| compound | space group | system | measured | theory | remark | result |
|---|---|---|---|---|---|---|
| Co5Ni | P-62m | - | - | MEAM (force field) | - | G_Hill 86.24 GPa; Young's modulus (Voigt–Reuss–Hill average) 226.4 GPa; C11 323.8 GPa; C12 144.1 GPa; C13 136.1 GPa; C33 330.8 GPa |
| Mg3MnO4 | Cmmm | Fe_Mn defect, substituted fraction x = 1/8 | - | GGA-PBEsol | doubtful | computed largest spacing between adjacent energy levels near the Fermi level 0.609 eV |
| (100) Ag7Cu2 surface | C2/m | 13.0-Å-thick slab | - | GGA-PBEsol | - | density of states within about 0.2 eV of the Fermi energy 0.292 states/eV per atom |
| (101) CrCo5Ga4 surface | P4/mmm | 8.3-Å-thick slab | - | GGA-PBEsol | - | net spin moment 0.42 μ_B/atom |
| (001) Ti3V2N4 surface | C2/m | 18.6-Å-thick slab | - | BEEF-vdW | - | E_vac − E_F 4.06 eV |
| AlB4N5 | Imm2 | C_N defect (next to 3 B), substituted fraction x = 1/25 | - | r2SCAN+D4 | - | total spin moment m_s of the cell 1 Bohr magnetons; maximum site-projected spin moment 0.310 Bohr magnetons |
| ScZrN2 | R-3m | - | - | r2SCAN meta-GGA | - | computed bandgap 0.00 eV |
| Fe | Fm-3m | - | volume = 11.58 Å³/atom (diffraction) | r2SCAN meta-GGA | doubtful | volume per atom 9.9 Å³ per atom |
| CsReF8 | P4/nmm | - | - | HSE06 hybrid DFT | - | unit-cell edge length a 7.972 Å; c 5.394 Å |
| Al4NPAs2 | Pmm2 | O_N defect, substituted fraction x = 1/4 | - | DFT-LDA | - | density of states within about 0.4 eV of the Fermi energy 0.086 states/eV per atom |
| Hf3Zr3Ti2N8 | Cm | neutral Vac_Ti defect (site 2 of 2), 48-atom cell, μ_i = μ_i(pure element) | - | r2SCAN meta-GGA | - | formation energy E_f 2.19 eV |
| NbV5C4 | P4/m | - | - | DFT-LDA | - | ΔE_f -0.33 eV atom⁻¹ |